* NaClF (I4/mmm): LDA (VWN) calculated bandgap energy 1.65 eV
* NbHfC (R3m): HISS+SOC atomic volume 15.0 Å3/atom
* alpha-ThSi2-type LaGe2 (I41/amd), +0.5% uniaxial strain parallel to [001]: PBEsol (remark: without LO-TO splitting) highest optical phonon frequency at Γ 219 cm-1
* TiNb2SiC4 (P3m1), +3% shear deformation between [1-100] and [0001]: PBEsol calculated bandgap energy 0.00 eV
* stibnite Sb2S3, +2% axial strain along [001] at fixed cross-section: HSE06+D3 mean nearest-neighbor separation 2.480 Å, shortest bond length from Sb to its first coordination sphere 2.443 Å, longest Sb bond length in the first coordination shell 2.815 Å
* Li3Lu2ScPt3Si3 (Imm2): HSE06 (remark: doubtful) hole eff. mass (directional harmonic avg.) 0.253 mₑ
* YScSbAsO8 (I-4m2): LDA (remark: doubtful) hole eff. mass (directional harmonic avg.) 2.742 mₑ
* InAl5AsSb5 (P3m1), +1.5% biaxial strain in the (11-20) plane: HSE06 calculated smallest direct gap 1.013 eV, elastic strain energy 4.763 meV/atom, avg. in-plane stress (+ = tension) 1.719 GPa
* Sn2CdPbS4 (C2/m): PET-OMat-S (machine-learned potential) formation energy from the elements -0.47 eV per atom
* Rb2SeCl6 (Fm-3m): r²SCAN lowest zone-center optical phonon frequency (negative if imaginary) 41.79 cm-1, orientation-averaged phonon thermal conductivity at 300 K 0.576 W/m·K, isotopically pure lattice thermal conductivity κ_pure at 300 K, averaged over x, y and z 0.604 W/m·K
* beta-InSe, -1% uniaxial strain parallel to [11-20]: HSE06+D3 calculated bandgap energy 1.34 eV [measured: unstrained InSe (P63/mmc): band gap = 1.34 eV (12 K, photoluminescence)]
* GaAl2B2As5 (Imm2): PET-OMAD-S (machine-learned potential) formation energy from the elements -0.09 eV per atom
* AlN (R3m), +1.6% uniaxial strain parallel to [0001]: r²SCAN atomic volume 10.5 Å3/atom [measured: unstrained AlN (P63mc): volume = 10.43 Å³/atom (diffraction)]
* CuPt-ordered AlInP2, +2% uniaxial strain parallel to [0001]: HSE06 calculated smallest direct gap 2.229 eV [measured: Al0.5In0.5P (alloy, F-43m): smallest direct gap = 2.69 eV (film, 5 K)]
* ThCs2Cl4Br2 (C2/m): r²SCAN one-third of the trace of the high-frequency dielectric tensor 2.817, long-wavelength index of refraction (isotropic average) 1.678
* InZnTiHf (P4mm): PET-OMAD-S (machine-learned potential) formation energy from the elements -0.21 eV per atom